Calculated properties

Calculations on Si-I with PET-OMat-S (machine-learned potential) (remark: without LO-TO splitting) yield a top optical phonon of 506 cm-1. Experiment gives it a highest zone-centre phonon of 520 cm⁻¹ (Raman scattering).
With Stillinger-Weber (force field), we obtain for ordered HgS0.6Se0.4 [R3m] (remark: without LO-TO splitting) a top optical phonon of 343 cm-1.
Calculations on ScBN2 [R3m] with MACE-MPA-0 (machine-learned potential) (remark: without LO-TO splitting) yield a top optical phonon of 911 cm-1.
With MACE-MPA-0+D3(BJ) (machine-learned potential), we obtain for a sheet of ordered In0.5Ga0.5Te (remark: without LO-TO splitting) a top optical phonon of 237 cm-1.
With PET-OMAD-S (machine-learned potential), we obtain for ordered Zr0.5Hf0.5Si [Pmmm] (remark: without LO-TO splitting) a top optical phonon of 348 cm-1.
Calculations on Ti2Ta2NbNi5 [P4/mmm] with SevenNet-0 (machine-learned potential) (remark: without LO-TO splitting) yield a top optical phonon of 207 cm-1.
With PET-OMat-S (machine-learned potential), we obtain for RuRhNi [I4mm] (remark: without LO-TO splitting) a top optical phonon of 252 cm-1.
With rigid-ion Morse (force field), we obtain for anatase-type ZrO2 (at the lattice parameters of SnO2) (remark: without LO-TO splitting) a top optical phonon of 1056 cm-1. Measurements on unstrained ZrO2 (monoclinic, P21/c) find a highest zone-centre phonon of 757 cm⁻¹ (highest Raman-active mode, Raman spectroscopy).
Calculations on BaAl2ZrO6 [P4/mmm] with MACE-MPA-0 (machine-learned potential) (remark: without LO-TO splitting) yield a top optical phonon of 831 cm-1.
With PET-MAD-S 1.6 (machine-learned potential), we obtain for TiSi2O6 [C2] (under biaxial strain of -0.75% in the (001) plane) (remark: without LO-TO splitting) a top optical phonon of 1058 cm-1.
Calculations on ScAlN2 [P3m1] (on the lattice of GaAlN2) with PET-OMAD-S (machine-learned potential) (remark: without LO-TO splitting) yield a top optical phonon of 775 cm-1.
Calculations on TiSnS [P3m1] with DFT (PBE) (remark: without LO-TO splitting) yield a top optical phonon of 362 cm-1.
With DFT (PBEsol), we obtain for Bi2O2Se [I4/mmm] (uniaxial [001] strain of +4.5%, laterally clamped) (remark: without LO-TO splitting) a top optical phonon of 424 cm-1.
With DFT (PBE), we obtain for Li3AgCl3Br [I4mm] ([110] axis strained uniaxially by -2%) (remark: without LO-TO splitting) a top optical phonon of 294 cm-1.
Calculations on CsCNS [Pnma] ([010]–[001] shear strain: +3.6%) with DFT (PBEsol) (remark: without LO-TO splitting) yield a top optical phonon of 2068 cm-1.
With SevenNet-0 (machine-learned potential), we obtain for Au5PdSn6 [P-3m1] (remark: without LO-TO splitting) a top optical phonon of 130 cm-1.
With Stillinger-Weber (force field), we obtain for Cd2SeTe [P-4m2] (+3% biaxial strain in the (001) plane, other dimensions held) (remark: without LO-TO splitting) a top optical phonon of 231 cm-1.
Calculations on Si2CGe [P3m1] ([0001] axis strained uniaxially by -2.4%) with DFT (LDA) (remark: without LO-TO splitting) yield a top optical phonon of 757 cm-1.
With SevenNet-l3i5 (machine-learned potential), we obtain for KAlHf2S5O [Amm2] (remark: without LO-TO splitting) a top optical phonon of 604 cm-1.
Calculations on HgZnS2 [P3m1] with MACE-MPA-0+D3(BJ) (machine-learned potential) (remark: without LO-TO splitting) yield a top optical phonon of 325 cm-1.
With PBE+D3(BJ), we obtain for InS [Fm-3m] (at the lattice parameters of InSe) (remark: without LO-TO splitting) a top optical phonon of 66 cm-1. Experimentally, unstrained InS (Pnnm) has a highest zone-centre phonon of 317.6 cm⁻¹ (single crystal, 300 K, Raman scattering).
With PET-OMat-S (machine-learned potential), we obtain for Mn2RhGa [P4/mmm] (remark: without LO-TO splitting) a top optical phonon of 248 cm-1.
With DFT (r2SCAN), we obtain for NbRu2Al [P4/mmm] (remark: without LO-TO splitting) a top optical phonon of 377 cm-1.
With CHGNet 0.3.0+D3(BJ) (machine-learned potential), we obtain for InAlN2 [P3m1] (+1.6% biaxial strain in the (0001) plane, other dimensions held) (remark: without LO-TO splitting) a top optical phonon of 661 cm-1.